DFT results

At the HSE06 hybrid DFT level, Pb4(BO3)2(SO4) (space group P21/c) shows a ΔHf of -1.68 eV per atom. At the HISS level, MoCdTeO6 (space group P-421m) (geometry: r2SCAN-rVV10) shows a calculated Eg^dir of 4.93 eV. In the lab, it shows a band gap of 3.59 eV (tetragonal). At the HSEsol level, Ti3Nd2BaO10 (space group P21/m) (remark: it relaxed far from the starting structure) shows an optical dielectric constant of 4.55. At the DFT (PBE) level, Ga4BaSe7 (space group Pc) shows a cell parameter a of 7.763 Å, a b lattice parameter of 6.659 Å and a lattice constant c of 15.067 Å. Measurements on it find a = 7.625, b = 6.511, c = 14.702 Å (X-ray diffraction, on the paper's own axes). At the revPBE level, MnPd (space group Pm-3m) (remark: in its own antiferromagnetic order) shows a magnetic moment of 0.00 μB/atom. At the revTPSS level, chalcopyrite GaCuTe2 shows a compression modulus of 53 GPa. Measurements on it find a bulk modulus of 44 GPa (chalcopyrite). At the HSEsol level, melilite-type MgSr2Si2O7 shows a calculated electronic band gap of 6.30 eV. As measured, it has an optical gap of 7.29 eV (powder, 10 K, host exciton peak in synchrotron VUV excitation spectrum). According to RPBE, PtCaO3 (space group Cmcm) has an isotropic modulus of rigidity of 63.2 GPa, an E (polycrystalline average) of 163 GPa, a ν_iso of 0.291, an elastic stiffness constant C11 of 302 GPa, an elastic stiffness constant C12 of 70.5 GPa and an elastic stiffness constant C13 of 43.5 GPa. According to BEEF-vdW, NbBr5 (space group P-1) has an average volume per atom of 36.7 A^3/atom. Experimentally, it has a volume of 30.28 Å³/atom (215 K, diffraction). According to RPBE, BiTeI (space group P3m1) (remark: it relaxed far from the starting structure) has a ΔHf of -0.40 eV per atom. Experiment gives BiTeI (P3m1) a formation enthalpy of -82.58 kJ/mol (298 K, EMF data of Aliev and Babanly 2008). According to revPBE, cubic SrTiO3 (space group Pm-3m) has a ΔHf of -2.96 eV per atom. As measured, SrTiO3 (Pm-3m) has a formation enthalpy of -1653 kJ/mol, or -3.427 eV/atom (perovskite, galvanic cell measurements). At the OFR2 level, full-Heusler FeCo2Si shows an average volume per atom of 10.8 A^3/atom. According to optB86b-vdW, stage-1 RbC8 has a cell parameter a of 4.967 Å, a b lattice parameter of 8.604 Å and a lattice constant c of 22.375 Å. Measurements on RbC8 (Fddd) find a = 4.95, c = 22.78 Å (on the paper's own axes). According to PBE+U, half-Heusler CoTiSb has a sound velocity, longitudinal of 5.74 km/s, a transverse acoustic velocity of 3.21 km/s and a Debye temp. of 413 K. Experimentally, it has a longitudinal speed of sound of 5.691 km/s (half-Heusler, ceramic), a transverse speed of sound of 3.237 km/s and a Debye temperature of 417 K (half-Heusler, from elastic constants, sound velocity measurement). According to HSEsol, beta-GaS (space group P63/mmc) has an optical dielectric constant of 5.48. When it is measured, the electronic permittivity is 6.7 (hexagonal, in the basal plane). At the PBE0 level, hercynite (Al2FeO4) shows a compression modulus of 207 GPa. Measurements on it find a bulk modulus of 210.3 GPa (hercinite, adiabatic). At the r2SCAN with independent particles and HSE06's gap, where absorption reaches 1 per μm level, zircon-type VEuO4 (structure from r2SCAN relaxation) shows a calculated optical band gap of 3.51 eV. According to LAK, cubic SnCsCl3 has a ΔHf of -1.71 eV per atom. At the r2SCAN0 level, langasite-type TaGa3Ca3Si2O14 shows a static εr of 21.4. Experiment gives it a static permittivity of 17.2 (langasite type, single crystal, along a, 290 K). According to HSEsol, wulfenite (PbMoO4) (space group I41/a) has a static εr of 29.7. Experiment gives PbMoO4 (I41/a) a static permittivity of 34 (along a). According to vdW-DF2, beta-FeSi2 has a spin contribution to the Fe magnetic moment of 0.00 μ_B. At the B3LYP level, Cr2N (space group P-31m) shows a calculated electronic band gap of 0.00 eV. In the lab, Cr2N (P-31m) shows a band gap of 0 eV (metallic, no gap). At the vdW-DF2 level, beta-K3AlF6 (space group I4/m) shows an average volume per atom of 15.9 A^3/atom. According to r2SCAN+D4, RbCaF3 (space group Pm-3m) has a calculated Eg^dir of 7.59 eV. Measurements on it find a band gap of 10.9 eV.